Task: estimate the r2SCAN+U result for FeOsF6 (P-1).
Answer: volume per atom 13.1 Å^3/atom

Q: What does HSE give for CsTlCa2F6 (Fm-3m)?
A: The volume per atom is 18.4 Å^3/atom.

Q: What does r²SCAN give for Rb3La2AuO4 (R-3m)?
A: The volume per atom is 22.2 Å^3/atom.

Task: estimate the r²SCAN result for Fe2IrSi (P4/nmm).
Answer: volume per atom 12.1 Å^3/atom

Task: estimate the r²SCAN result for Lu2HfO5 (P-1).
Answer: volume per atom 12.8 Å^3/atom

Task: estimate the GGA-PBE result for Li5Ga2Al3S10 (C2).
Answer: volume per atom 20.2 Å^3/atom

Q: What does GGA-PBE give for K2TiAs2 (Ibam)?
A: The volume per atom is 32.1 Å^3/atom.

Task: estimate the GGA-PBE result for RuSi2BP5 (P1).
Answer: volume per atom 15.4 Å^3/atom

Q: What does r²SCAN give for ZrTi3Si8 (Pmm2)?
A: The volume per atom is 14.8 Å^3/atom.

Task: estimate the r²SCAN result for Sr4As2O (I4/mmm).
Answer: volume per atom 27.5 Å^3/atom

Q: What does r2SCAN+rVV10 give for Ag3Cr2P2S10 (Cm)?
A: The volume per atom is 20.7 Å^3/atom.

Task: estimate the r²SCAN result for D019 Ti3In (P6_3/mmc).
Answer: volume per atom 18.0 Å^3/atom

Q: What does r2SCAN+U give for RbCo2F7 (I4_1/amd)?
A: The volume per atom is 13.9 Å^3/atom.

Q: What does GGA-PBE give for RbAlTe2 (C2/c)?
A: The volume per atom is 40.8 Å^3/atom.

Q: What does r2SCAN+rVV10 give for lithium metaborate dihydrate (LiH4BO4) (C2)?
A: The volume per atom is 7.5 Å^3/atom.
In the lab, LiH4BO4 (Pbca) shows a volume of 7.80 Å³/atom (diffraction).

Q: What does r2SCAN+U give for Cs4NiO2Br3 (P21/m)?
A: The volume per atom is 37.0 Å^3/atom.